compound & symmetry & case & functional & result & expt. \\
\hline
In2NP & P3m1 & P3m1 ordered phase, 38% dissimilar pairs & PBEsol & energy per atom referenced to the P3m1-ordered phase with 25% unlike pairs 8.070 meV/atom & - \\
SnTi3 & Pm-3m & - & SCAN & average DOS within approximately ±0.2 eV of the Fermi level 1.255 states/eV per atom; Fermi velocity averaged over the Fermi surface 2.085 10⁵ m/s & - \\
C14H22CuN4 & P-1 & external pressure of 1 GPa & r2SCAN+D3(BJ) & lattice parameter along the a axis 7.068 Å; b-axis length 8.711 Å; lattice constant c 10.43 Å; volumetric mass density 1.659 g/cm^3; avg. NN distance r_NN 1.135 Å; shortest C–neighbor distance in the first coordination shell 1.079 Å & C14H22CuN4 (P-1): a = 7.916, b = 8.889, c = 10.77 Å (single crystal, 173 K, single-crystal diffraction, on the paper's own axes) \\
PtNi3 & P63/mmc & - & r2SCAN & average DOS within approximately ±0.2 eV of the Fermi level 1.015 states/eV per atom; electron spin polarization in an energy window around E_F -71.96 %; highest spin magnetic moment among all atomic sites 0.874 μ_B; local orbital moment on the most magnetic species 0.031 μ_B & - \\
Nb4Zr & C2/m & - & GAM & average DOS within approximately ±0.2 eV of the Fermi level 1.590 states/eV per atom & - \\
ordered YAs0.5P0.5 & P4/mmm & - & MS-B86bl & formation energy from the elements -1.7 eV per atom & - \\
CoPtO3 & Cmmm & - & TPSS & average DOS within approximately ±0.2 eV of the Fermi level 0.344 states/eV per atom; electron spin polarization in an energy window around E_F -67.99 %; highest spin magnetic moment among all atomic sites 2.541 μ_B & - \\
W2Ti & Cmcm & - & HSE06 & average DOS within approximately ±0.2 eV of the Fermi level 0.707 states/eV per atom & - \\